Computed values

Formula, Space group, System, Functional, Result, measured
rubidium chloride (RbCl), "R3m, #160", -, HSE, unit-cell parameter a 4.599 Å; c 24.17 Å, -
IrHfGe, "Pnma, #62", -, r²SCAN, unit-cell parameter a 6.513 Å; b lattice parameter 4.022 Å; c 7.528 Å, "a = 6.49, b = 4.014, c = 7.52 Å (polycrystal, 295 K, powder XRD, on the paper's own axes)"
Fe6CSi2, "P-62m, #189", "arsenic substitutional on silicon (AsSi), 1 in 6", r²SCAN, unit-cell parameter a 6.145 Å; c 2.908 Å; average of the 9 shortest interatomic distances from the doping site 2.422 Å; relative change in volume per atom 0.993 %, -
Al8CuPt2Rh, "P422, #89", "nickel substitutional on platinum (NiPt) (next to 8 Al and 2 Cu), 1 in 4", r²SCAN, unit-cell parameter a 5.915 Å; c 5.246 Å; average of the 10 shortest interatomic distances from the doping site 2.511 Å; relative change in volume per atom -1.684 %, -
Zn3MgS4, "Cm, #8", "gallium substitutional on zinc (GaZn) (site 1 of 3), 1 in 12", r²SCAN, unit-cell parameter a 14.30 Å; b lattice parameter 3.864 Å; c 6.723 Å; average of the 4 shortest interatomic distances from the doping site 2.471 Å; relative change in volume per atom 1.316 %, -
Al5Sb3Se3, "Pmm2, #25", "silicon substitutional on aluminum (SiAl) (next to 3 Sb and 1 Se), 10% Si", r²SCAN, unit-cell parameter a 4.212 Å; b lattice parameter 12.43 Å; c 5.961 Å; average of the 4 shortest interatomic distances from the doping site 2.571 Å; relative change in volume per atom -0.189 %, -
Ni4MnGe6, "I-42m, #121", -, r²SCAN, unit-cell parameter a 6.226 Å; c 8.509 Å; crystal density 7.305 g/cm^3; average nearest-neighbor distance 2.352 Å; average distance from Ge to its 4 nearest neighbors 2.397 Å, -
NpOSe, "P4/nmm, #129", -, GGA-PBEsol, unit-cell parameter a 3.817 Å; c 6.881 Å; crystal density 11.00 g/cm^3; average nearest-neighbor distance 2.522 Å; separation of the closest pair of atoms 2.283 Å, "a = 3.873, c = 6.924 Å (100 K, diffraction)"
thortveitite-type indium disilicate, -, "ruthenium substitutional on indium (RuIn), 1 in 6", HSE, unit-cell parameter a 6.582 Å; b lattice parameter 8.614 Å; c 4.682 Å; average of the 6 shortest interatomic distances from the doping site 2.069 Å; relative change in volume per atom -1.625 %, -
two-layer pseudowollastonite (calcium metasilicate), -, -, HSE, unit-cell parameter a 11.85 Å; b lattice parameter 6.874 Å; c 10.53 Å; angle β between the conventional lattice vectors a and c 111.3 degrees, -
Rh2O3(II)-type alumina, -, "erbium substitutional on aluminum (ErAl), 1 in 16", GGA-PBEsol, unit-cell parameter a 7.103 Å; b lattice parameter 4.858 Å; c 5.017 Å; average of the 6 shortest interatomic distances from the doping site 2.199 Å; relative change in volume per atom 3.383 %, -
HfNb4MoN6, R3, "W substituting for Hf, 1 in 4", r²SCAN, unit-cell parameter a 5.131 Å; c 16.78 Å; average of the 6 shortest interatomic distances from the doping site 2.150 Å; relative change in volume per atom -0.525 %, -
AuSr2Ge3, "Fmmm, #69", "zinc substitutional on germanium (ZnGe) (site 2 of 2), 1 in 12", r²SCAN, unit-cell parameter a 8.657 Å; b lattice parameter 9.209 Å; c 15.07 Å; average of the 3 shortest interatomic distances from the doping site 2.459 Å; relative change in volume per atom -0.041 %, -
Ti2MnFePt2Ga2, P-4m2, "Cr substituting for Mn, 1 in 4", GGA-PBEsol, unit-cell parameter a 4.240 Å; c 6.013 Å; average of the 8 shortest interatomic distances from the doping site 2.602 Å; relative change in volume per atom 0.138 %, -
Cr5B2Ge, "I4/mcm, #140", -, r²SCAN, unit-cell parameter a 5.591 Å; c 10.49 Å, -
Zn7Pd2Sc3, "C2/m, #12", "nickel substitutional on palladium (NiPd), 1 in 6", r²SCAN, unit-cell parameter a 8.930 Å; b lattice parameter 5.154 Å; c 8.919 Å; average of the 6 shortest interatomic distances from the doping site 2.535 Å; relative change in volume per atom -0.842 %, -